Calculated properties

With vdW-DF2, we obtain for RuCuAl (space group F-43m) (-3% biaxial strain in the (111) plane) (remark: without LO-TO splitting) a highest optical phonon frequency at Γ of 264 cm⁻¹.
With PBE+U, we obtain for Ag4CrFe3O8 (space group C2/m, monoclinic) a magnetic moment per atom of 0.12 μ_B/atom.
Calculations on tetragonal thallium indium selenide with DFT (LDA) yield a volume of 26.2 Å3/atom. Experimentally, it has a volume of 27.90 Å³/atom (diffraction).
Calculations on ordered WS1.5Se0.5 (space group P3m1, trigonal) (under biaxial strain of +1.2% in the (0001) plane) with PBE+D3(BJ) yield a strain perpendicular to the (0001) plane of -0.400 %.